crystal  space group  case  functional  remark  result  measured
W2RuFe3  Ama2  -0.5% biaxial strain in the (010) plane  DFT (PBEsol)  -  density of electronic states g(E) within roughly 0.4 eV on either side of the Fermi level 1.158 states/eV per atom; spin polarization around the Fermi energy 6.13 %; highest spin magnetic moment among all atomic sites 1.209 Bohr magnetons; E(ε) − E(0) 1.180 meV atom⁻¹; mean in-plane normal stress in the tension-positive convention -2.743 GPa  -
TiVO4  P-421m  -  DFT (PBE)  -  density of electronic states g(E) within roughly 0.4 eV on either side of the Fermi level 0.372 states/eV per atom; spin polarization around the Fermi energy 92.13 %; highest spin magnetic moment among all atomic sites 1.073 Bohr magnetons  -
Ta3VSe10  Cm  -  rSCAN  -  density of electronic states g(E) within roughly 0.4 eV on either side of the Fermi level 0.460 states/eV per atom  -
NaVO2  C2/m  -  DFT (PBEsol)  -  density of electronic states g(E) within roughly 0.4 eV on either side of the Fermi level 0.548 states/eV per atom; highest spin magnetic moment among all atomic sites 1.482 Bohr magnetons  ordered moment = 0.98 μB (powder, for V)
Ca3LaSi8  P-4m2  on the lattice of Ca3LaGe8  optB88-vdW  doubtful  density of electronic states g(E) within roughly 0.4 eV on either side of the Fermi level 0.339 states/eV per atom  -
TaNbVN3  P3m1  -  revPBE  -  density of electronic states g(E) within roughly 0.4 eV on either side of the Fermi level 0.301 states/eV per atom  -
Li2Cr3SeO8  R-3m  -  DFT (PBEsol)  doubtful  density of electronic states g(E) within roughly 0.4 eV on either side of the Fermi level 0.164 states/eV per atom; spin polarization around the Fermi energy 99.75 %  -
In6GaTe6Se  R3m  +1% biaxial strain in the (0001) plane  DFT (PBE)  -  density of electronic states g(E) within roughly 0.4 eV on either side of the Fermi level 0.405 states/eV per atom  -
HfTi4Se10  P-3m1  -  PBE+D3(BJ)  -  density of electronic states g(E) within roughly 0.4 eV on either side of the Fermi level 0.297 states/eV per atom  -
NbWCr2N2  P4/nmm  +1.5% biaxial strain in the (100) plane  DFT (PBE)  -  density of electronic states g(E) within roughly 0.4 eV on either side of the Fermi level 0.463 states/eV per atom; E(ε) − E(0) 7.550 meV atom⁻¹; mean in-plane normal stress in the tension-positive convention 7.247 GPa  -
Si11C  Cm  +3% shear strain between [010] and [001]  GFN1-xTB (tight binding)  -  density of electronic states g(E) within roughly 0.4 eV on either side of the Fermi level 0.113 states/eV per atom; E(ε) − E(0) 1.248 meV atom⁻¹; tangential stress 0.877 GPa  -
V2AgO4  I41/amd  no spin  RPBE  doubtful  density of electronic states g(E) within roughly 0.4 eV on either side of the Fermi level 1.026 states/eV per atom  -
CuZn6O7  Imm2  -  DFT (PBE)  doubtful  density of electronic states g(E) within roughly 0.4 eV on either side of the Fermi level 0.235 states/eV per atom; spin polarization around the Fermi energy -60.77 %  -
Ti2Mo2S3Se5  P3m1  on the lattice of W2Mo2S3Se5  PBE+D3(BJ)  -  density of electronic states g(E) within roughly 0.4 eV on either side of the Fermi level 0.299 states/eV per atom  -
In5Au2Sb7  R3m  on the lattice of In5Ga2Sb7  DFT (PBE)  -  density of electronic states g(E) within roughly 0.4 eV on either side of the Fermi level 0.345 states/eV per atom  -
Co3Ni5Si8  Pm  +2% uniaxial strain along [001]  LAK  -  density of electronic states g(E) within roughly 0.4 eV on either side of the Fermi level 0.320 states/eV per atom  -